formula & space group & system & experiment & theory & remark & result \\
\hline
BiSr$_4$P$_2$ & I$\bar{4}$2d & - & - & SCAN & - & N(E) within ~0.4 eV of E$_F$ 0.729 states/eV per atom \\
Ga$_5$PdSc$_3$ & P$\bar{6}$2m & - & - & HSE06 & - & N(E) within ~0.4 eV of E$_F$ 0.211 states/eV per atom; Hill shear modulus 74.34 GPa; VRH-averaged elastic modulus E 180.4 GPa; C11 192.1 GPa; C12 54.46 GPa; C13 65.61 GPa \\
(101) Fe$_8$Si surface & I4/mmm & 6.2 Å thick film & - & r²SCAN & doubtful: this method may have relaxed the cell to another structure than the given one & work function 4.08 eV \\
BiIrTe & P2$_1$3 & neutral vacancy on the Te sublattice (V$_\text{Te}$), 48-site supercell & - & r²SCANh & - & calculated largest E$_g$ near the Fermi energy 0.594 eV; calculated energy gap between occupied and unoccupied states 0.594 eV \\
Al$_5$Ni$_4$Ti & P4/mmm & Ag substituting for Ni (Ag$_\text{Ni}$) (site 2 of 2), 1 of 16 replaced & - & PET-OMat-S (machine-learned potential) & - & energy of substitution 1.57 eV \\
Sn$_4$Ca$_4$SrBa$_3$ & Pm & - & - & r²SCAN & - & m$_e$* 0.26 mₑ \\
(010) Ti$_4$MgN$_5$ surface & Immm & 4.2 Å thick film & - & EV93 & - & work function 2.03 eV \\
W$_5$Nb$_2$Ta$_3$ & P2/m & - & - & r²SCAN & - & formation enthalpy -0.06 eV per atom \\
(110) Cu$_2$PtFe surface & P4mm & 3.8 Å thick film & - & HSE06 & - & N(E) within ~0.2 eV of E$_F$ 0.252 states/eV per atom; spin polarization near the Fermi level 0.07 %; maximum atom-resolved spin moment 3.558 μ_B \\
V7Al & Cmmm & neutral V vacancy (next to 2 Al and 6 V), 32-atom cell & - & r²SCAN & - & N(E) within ~0.4 eV of E$_F$ 1.219 states/eV per atom \\
MgO (magnesium oxide) & - & - & volume 9.44 Å³/atom (diffraction) & r²SCAN+D3(BJ) & - & cell volume per atom 9.1 Å3/atom \\
LaRh2GaGe & I4mm & - & - & r²SCAN+SOC & - & N(E) within ~0.4 eV of E$_F$ 0.472 states/eV per atom \\